Calculated properties

| Compound | Symmetry | Case | Theory | Remark | Theoretical E_gap [eV] | expt. |
|---|---|---|---|---|---|---|
| MoRu | P-6m2 | (11-20) surface, 9.6 Å film | LDA (VWN) | - | 0.00 | bulk Mo0.5Ru0.5 (alloy): band gap = 0 eV (a metal, no gap) |
| TiSiC2(10-10) slab | P63mc | thickness t = 8.3 Å | PBE | - | 0.39 | - |
| phenacite-type Ge3N4(0001) slab | - | thickness t = 7.8 Å | HSE06@PBE | - | 1.85 | - |
| TlGaTe2 | I4/mcm | - | GW (G₀W₀@PBE) | - | 1.10 | band gap = 1.2 eV (indirect) |
| beta-GaS | - | 2D sheet, 3L | vdW-DF2 | - | 1.09 | GaS (beta-GaS, hexagonal layered, P63/mmc): band gap = 2.44 eV (few layers, 10.3 nm, spectroscopic imaging ellipsometry) |
| chalcopyrite-type LiPN2 | - | - | HSE06@PBE | - | 5.11 | - |
| Ta2O5(010) slab | Pmmn | thickness t = 19.7 Å | PBE | - | 1.18 | bulk Ta2O5 (phase not stated): band gap = 4.0 eV |
| BAl2InSb2As2 | Amm2 | - | B3PW91 | doubtful: the run may have ended in a false, metastable or unconverged electronic or spin state | 0.20 | - |
| GaAlPSb(11-20) slab | P3m1 | thickness t = 16.4 Å | PBEsol+D3(BJ) | - | 0.40 | - |
| 1T-SnSe2 | P-3m1 | - | PBE+D3(BJ) | - | 0.30 | band gap = 1.0 eV (CdI2 type (C6), indirect) |
| YNb6Sn6 | P6/mmm | - | SCAN | - | 0.00 | - |
| Ge5Si(010) slab | Imm2 | slab thickness 12.1 Å, H-passivated | PBE0@PBE | - | 2.06 | - |
| BiSbTe3 | P2/m | 2D sheet, 1L | optB88-vdW | - | 0.88 | - |
| HfZrO3Te | Pmm2 | - | PBE+D3(BJ) | - | 0.84 | - |
| CdSbS2Cl | Pnma | - | PBE+D3 | - | 1.64 | - |
| HfWN2(10-10) slab | P-3m1 | thickness t = 10.1 Å | PBE | - | 0.00 | - |